Calculated properties

1. Mg2SnBr6, sheet: DFT-PBEsol calculated smallest direct gap 3.160 eV
2. PtS2 (P-3m1): rev-vdW-DF2 (remark: without LO-TO splitting) highest zone-center phonon frequency 329 cm⁻¹ [measured: PtS2 (P-3m1): highest zone-centre phonon = 343 cm⁻¹ (film, Raman)]